Calculated properties

| formula | symmetry | system | theory | remark | result | experiment |
|---|---|---|---|---|---|---|
| CuAlTe<sub>2</sub> | P4<sub>2</sub>/m | - | DFT (PBEsol) | - | static dielectric constant ε<sub>0</sub> 10.1 | - |
| orthorhombic Mo<sub>2</sub>C | - | (100) in-plane biaxial strain of +1.5% | LAK | - | mean density of states in a window of roughly ±0.4 eV centred on E<sub>F</sub> 0.528 states/eV per atom | - |
| Sn<sub>2</sub>HgSeTe<sub>2</sub> | I4/mmm | - | r2SCAN meta-GGA | - | mean atomic volume 29.8 Å³/atom | - |
| As | R-3m | - | rev-vdW-DF2 | - | unit cell dimension a 3.710 angstrom; cell length c 23.62 angstrom; crystallographic density D<sub>x</sub> 5.302 g cm⁻³; avg. NN distance r<sub>NN</sub> 2.534 angstrom | As (grey metallic (rhombohedral), R-3m): density 5.72 g/cm³ |
| Ir3Fe | Cmcm | +2% biaxial strain in the (001) plane, other dimensions held | HSE06 hybrid DFT | - | total magnetic moment per atom 0.00 Bohr magnetons per atom | - |
| Hf<sub>3</sub>PtS<sub>8</sub> | P-3m1 | - | TM | doubtful: it includes the strain energy of another functional's geometry | ΔH<sub>f</sub> -1.35 eV atom⁻¹ | - |
| TaNbInC | P-3m1 | - | MACE-MPA-0 (machine-learned potential) | - | min. optical phonon freq. at Γ (imag. as negative) 50.48 cm-1 | - |
| Ni<sub>5</sub>In<sub>2</sub> | Cccm | (001) in-plane biaxial strain of +1.5% | HSE06 hybrid DFT | - | calculated energy gap 0.00 eV | - |
| COS | R3m | at a pressure of 2 GPa | rVV10 | - | min. optical phonon freq. at Γ (imag. as negative) 141.3 cm-1 | - |
| GaBP<sub>2</sub> | P3m1 | (11-20) in-plane biaxial strain of +1.6% | DFT-LDA | - | mean atomic volume 15.9 Å³/atom | - |
| Sr<sub>2</sub>LuAsO<sub>6</sub> | C2/m | - | DFT (PBEsol) | - | static dielectric constant ε<sub>0</sub> 20.2 | - |
| ZrPtSi | Pnma | -1% uniaxial strain along [001] | HSE06 hybrid DFT | - | calculated energy gap 0.00 eV | - |
| Rb<sub>2</sub>LiScH<sub>6</sub> | Fm-3m | - | HSE06 hybrid DFT | doubtful | direction-averaged hole mass m<sub>h</sub> (harmonic mean) 2.027 mₑ | - |
| RuSn<sub>8</sub> | P-62m | - | DFT (PBEsol) | - | mean density of states in a window of roughly ±0.2 eV centred on E<sub>F</sub> 0.545 states/eV per atom | - |
| NbMo<sub>3</sub>Se<sub>6</sub>Te<sub>2</sub> | P3m1 | under biaxial strain of +1.6% in the (0001) plane, other dimensions fixed | rev-vdW-DF2 | - | E<sub>strained</sub> − E<sub>unstrained</sub> 6.238 meV/atom; mean biaxial stress (tension positive) 2.896 GPa | - |
| Zr<sub>2</sub>CoNiSb<sub>2</sub> | P-4m2 | - | MACE-MPA-0 (machine-learned potential) | - | ΔH<sub>f</sub> -0.75 eV atom⁻¹ | - |
| Ba<sub>3</sub>V<sub>2</sub>O<sub>8</sub> | R-3m | (0001) in-plane biaxial strain of -1% | DFT (PBEsol) | - | calculated direct gap E<sub>g</sub>,dir 3.914 eV | unstrained Ba3V2O8 (rhombohedral, R-3m): optical gap 4.0 eV (fundamental absorption boundary, optical absorption) |
| MnRh<sub>2</sub>Cd<sub>4</sub> | P4/mmm | - | DFT (PBEsol) | - | compression modulus 112 GPa | - |
| PdNi<sub>5</sub>Te<sub>6</sub>Se<sub>2</sub> | R3m | (0001) in-plane biaxial strain of -1% | SevenNet-0 (machine-learned potential) | - | mean atomic volume 21.4 Å³/atom | - |
| La<sub>2</sub>Pd<sub>4</sub>Al<sub>3</sub>Si | P-4m2 | - | rMS-RPBEl | - | mean atomic volume 19.4 Å³/atom | - |
| CO2 | R-3c | - | DFT-LDA | - | calculated direct gap E<sub>g</sub>,dir 6.423 eV | - |
| U<sub>2</sub>TlSe<sub>6</sub> | Immm | (001) in-plane biaxial strain of +2.4% | DFT (PBEsol) | - | mean atomic volume 26.1 Å³/atom | unstrained U2TlSe6 (Immm): volume 26.97 Å³/atom (100 K, diffraction) |
| FePb2C6P6 | P-3 | - | r2SCAN meta-GGA | - | CBM effective mass 0.42 mₑ | - |
| AgCu<sub>2</sub>I<sub>4</sub> | P-42m | (110) in-plane biaxial strain of +1% | r2SCAN meta-GGA | - | mean atomic volume 32.9 Å³/atom | - |